Cr6PdGa (space group Pm-3)
functional: PBEsol
formation enthalpy: 0.05 eV per atom

C1 Sb1 Sc6 (space group R-3, rhombohedral)
functional: r2SCAN+SOC
remark: doubtful: it includes the strain energy of another functional's geometry
formation enthalpy: -0.50 eV per atom

tantalum titanium niobium carbide (Ta2TiNb3C6) (space group P3m1, trigonal)
functional: r²SCAN
formation enthalpy: -0.23 eV per atom

strontium copper nickel phosphide (SrCuNiP2) (space group C2, monoclinic)
functional: optPBE-vdW
remark: doubtful: it includes the strain energy of another functional's geometry
formation enthalpy: -0.67 eV per atom

Al2 Ga2 N1 P3 (space group Cm, monoclinic)
functional: HSE06
formation enthalpy: -0.59 eV per atom

ZrTe2 (zirconium ditelluride) (space group P63/mmc, hexagonal)
functional: r2SCAN+D3(BJ)
formation enthalpy: -0.94 eV per atom
expt.: ZrTe2 (P-3m1): formation enthalpy = -294.1 kJ/mol, or -1.016 eV/atom (powder, 298.15 K, fluorine combustion calorimetry)

NbMoAgAl5 intermetallic (space group Pmm2, orthorhombic)
functional: r²SCAN
formation enthalpy: -0.29 eV per atom

potassium cobalt fluoride (K2CoF6) (space group Fm-3m, cubic)
functional: PBEsol
remark: doubtful
formation enthalpy: -2.29 eV per atom

magnesium nickel tin oxide (MgNiSn2O6) (space group R3, rhombohedral)
functional: MS0
remark: doubtful: it includes the strain energy of another functional's geometry
formation enthalpy: -1.93 eV per atom

As2 Ba1 O11 Ta2 (space group R-3m, rhombohedral)
functional: SevenNet-l3i5 (machine-learned potential)
formation enthalpy: -2.23 eV per atom

Ti6NbAl5 intermetallic (space group P2/m, monoclinic)
functional: r2SCAN-L
remark: doubtful: it includes the strain energy of another functional's geometry
formation enthalpy: -0.37 eV per atom

magnesium gold chloride (MgAuCl3) (space group R-3, rhombohedral)
functional: PBEsol
formation enthalpy: -1.12 eV per atom